crystal & symmetry & case & method & volume [Å^3/atom] & observed \\
\hline
Sr2ScNbO6 & C2/m & - & DFT (PBEsol) & 13 & - \\
Rb4CuAu3O8 & Cm & at 1.5 GPa & DFT (r2SCAN) & 20 & - \\
orthorhombic LaO3Ti & No. 62 & - & DFT (PBEsol) & 12 & volume = 12.52 Å³/atom (diffraction) \\
O4Sr3Zn & No. 221 & - & DFT (PBEsol) & 15 & - \\